YPd2B2C (I4/mmm): calculated and measured properties

Lattice constant c
- calculated, PBEsol: 10.7 Å
- calculated, r2SCAN: 10.79 Å
- calculated, PBE: 10.79 Å
- measured: 10.81 Å
- measured: 10.74 Å